Calculated properties

AlGeP [P3m1, trigonal], (01-12) surface plane | DFT (r2SCAN) (remark: may be polar) | surface energy γ 1.2 J/m^2
α-Sr2VO4 [I4/mmm] | r2SCAN+U | bulk modulus 131 GPa [expt.: bulk modulus 135 GPa (powder, Vinet fit)]
TiReSi [P-62m, hexagonal], (10-10) surface plane | DFT (r2SCAN) | work function Φ 4.4 eV
chalcopyrite copper gallium selenide [I-42d, tetragonal] | hybrid DFT (HSE06) | volume 22 Å^3/atom [expt.: volume 21.76 Å³/atom (293 K, diffraction)]
perovskite GdVO3 | r2SCAN+U | volume 12 Å^3/atom
popovite (Cu5O2(AsO4)2) | HSEsol | magnetization M 0.0 μ_B/atom
ordered MgTe0.2Se0.8 [Immm, orthorhombic] | DFT (r2SCAN) | magnetization M 0.0 μ_B/atom
ZnMnS2 [P3m1, trigonal] | r2SCAN+U | ρ 3.66 g/cm³ | signed distance to the hull of all other phases (positive above) 16 meV per atom